Computed values

TaWS4, sheet by PBEsol => formation enthalpy -0.99 eV per atom
NbW2Re (P4mm, no. 99) by PBEsol (remark: doubtful) => mean carrier speed at the Fermi energy 4.546 10⁵ m/s
ordered Hf0.25Zr0.75C (C2/m, no. 12), (010) biaxial strain, ε = -3% by SevenNet-l3i5 (machine-learned potential) => mean atomic volume 12.5 A^3/atom
Ba2NiWO6 (Fm-3m) by PBE => largest local magnetic moment (spin contribution) 1.603 Bohr magnetons; vs experiment: ordered moment 2.3 μB (perovskite, for Ni, neutron diffraction)
TiCl4 (P2/c) by LDA (remark: doubtful) => reciprocal of the direction-averaged inverse hole effective mass 0.973 m_0
CoCuAl2 (P-6m2, no. 187) by PBE (remark: without LO-TO splitting) => maximum zone-center phonon frequency (no LO-TO splitting) 354 cm^-1
K2PdF4 (I4/mmm, no. 139) by PW91 => N(E) within ~0.2 eV of EF 0.243 states/eV per atom
ordered Hf0.25Ti0.75Si2 (C222, no. 21) by PET-MAD-S 1.6 (machine-learned potential) => mean atomic volume 14.5 A^3/atom
Mn (Fm-3m, no. 225), under 6 GPa pressure by LDA => mean atomic volume 9.9 A^3/atom; vs experiment: Mn (I-43m) at ambient pressure: volume 12.21 Å³/atom (298 K, diffraction)
ordered Ge0.25Si0.75 (P-4m2, no. 115), (100) biaxial strain, ε = +1% by PET-MAD-S 1.6 (machine-learned potential) => minimum optical phonon frequency ω_min at the Γ point (imaginary modes negative) 140.1 cm^-1
Ni2OSCl2 (Pmm2, no. 25) by optB88-vdW => mean atomic volume 16.4 A^3/atom
Mg2OsH6 (Fm-3m, no. 225), +3% biaxial strain in (111), no Poisson relaxation by HSE06@PBE => theoretical minimum direct band gap 4.522 eV
BiCrS2Br2 (Pmm2, no. 25), +3.6% strain along [010], no Poisson relaxation by rev-vdW-DF2 => mean nearest-neighbor separation 2.620 Å, minimum first-shell distance around Br 2.540 Å, longest center-to-vertex distance in the Br coordination polyhedron 2.920 Å
Sn2PbSi5 (Cmm2, no. 35) by WC => theoretical band gap 0.00 eV
Hg4SSeTe2 (P-42m) by Stillinger-Weber (force field) => mean atomic volume 30.0 A^3/atom
ordered Ga0.25Al0.75N (P3m1, no. 156), -0.8% [0001] uniaxial strain by HSE06@PBE => theoretical minimum direct band gap 4.792 eV; vs experiment: Ga0.25Al0.75N (alloy, P63mc): band gap 5.2 eV (film, doped, 295 K, photoluminescence)
TiWCP (R3m) by WC (remark: doubtful: it includes the strain energy of another functional's geometry) => formation enthalpy -0.61 eV per atom
MnP-type NiSi (Pnma, no. 62), +1.6% biaxial strain in (001), no Poisson relaxation by LDA => N(E) within ~0.2 eV of EF 0.270 states/eV per atom
TeMoSe6 (P4/mmm, no. 123) by PET-MAD-S 1.6 (machine-learned potential) (remark: without LO-TO splitting) => maximum zone-center phonon frequency (no LO-TO splitting) 225 cm^-1
BiGe2SbS5, sheet by BLYP (remark: doubtful) => EA 4.61 eV
rock salt CdS (Fm-3m, no. 225) by r2SCAN => mean atomic volume 20.3 A^3/atom; vs experiment: CdS (F-43m): volume 24.81 Å³/atom (diffraction)
LaYO3 (P3m1, no. 156), -1% [0001] uniaxial strain by PBEsol => mean atomic volume 14.5 A^3/atom
Sn2GePb (P3m1), -1% uniaxial strain along [0001] by SCAN => mean atomic volume 33.0 A^3/atom
α-NaAlO2, +1% strain along [1-100], no Poisson relaxation by PBEsol => theoretical minimum direct band gap 4.841 eV
Ir3Pt (Cmmm), +2.4% uniaxial strain along [100] by PBE => mean atomic volume 14.9 A^3/atom
cubic HfO2 (Fm-3m), at 6 GPa by PBE => me* 0.83 m_0
ordered AlTe0.25Se0.5S0.25, two-dimensional crystal by PBE+D3(BJ) => minimum optical phonon frequency ω_min at the Γ point (imaginary modes negative) 58.71 cm^-1
CoNiO2 (R-3m, no. 166), +1.5% [0001] uniaxial strain by rigid-ion Morse (force field) (remark: doubtful: it relaxed to a cell whose proportions differ from the given one's by over 8%) => E(ε) − E(0) 1.822 meV/atom, axial stress under uniaxial loading (tensile positive) 4.188 GPa
Hf3CN2 (C2/m, no. 12) by PET-MAD-S 1.6 (machine-learned potential) => mean atomic volume 11.9 A^3/atom
ordered In0.5Al0.5N (P3m1, no. 156), under 4.5 GPa pressure by PBEsol => minimum optical phonon frequency ω_min at the Γ point (imaginary modes negative) 139.1 cm^-1
LaSc2S4Br (P4/mmm) by r2SCAN => me* 0.74 m_0
ordered In1.5Al0.5BN3 (Cm, no. 8), keeping the Ga3AlB2N6 lattice by HSE06 => theoretical band gap 2.20 eV